Simulation summary

Within mBEEF, a nanosheet of HgTeCl [P-1] (number of layers: 3) is found to have a theoretical lowest direct bandgap of 1.053 eV.
A nanosheet of zirconium(IV) selenide [P-6m2] (number of layers: 5) was studied in r2SCAN+D3(BJ), where its theoretical lowest direct bandgap equals 1.224 eV. In experiments on bulk ZrSe2 (P-3m1), the smallest direct gap is 1.61 eV.
Within HSE06@PBE, a scheelite-type calcium molybdenum oxide(001) slab (5.7 Å slab) is found to have a theoretical lowest direct bandgap of 5.510 eV. Experiment gives bulk CaMoO4 (I41/a) a band gap of 4.76 eV (single crystal, optical absorption edge).
Within r²SCAN, a perovskite LuGaO3(100) slab [Pnma] (11.0 Å slab) is found to have a theoretical lowest direct bandgap of 3.138 eV.
Within HISS, the (100) surface of In3Ga2As3Sb2 [Imm2] (8.6 Å film) is found to have a theoretical lowest direct bandgap of 1.442 eV.
a CdZn4Se4Te(100) slab [I-4m2] (8.2 Å slab) was studied in r²SCAN, where its theoretical lowest direct bandgap equals 1.913 eV.
Within HSE06+D3, a nanosheet of thallium(III) oxychloride [Pmmn] (number of layers: 3) is found to have a theoretical lowest direct bandgap of 2.450 eV.
Within HSE, an iridium diphosphide(010) slab [P21/c] (5.8 Å slab) is found to have a theoretical lowest direct bandgap of 1.222 eV.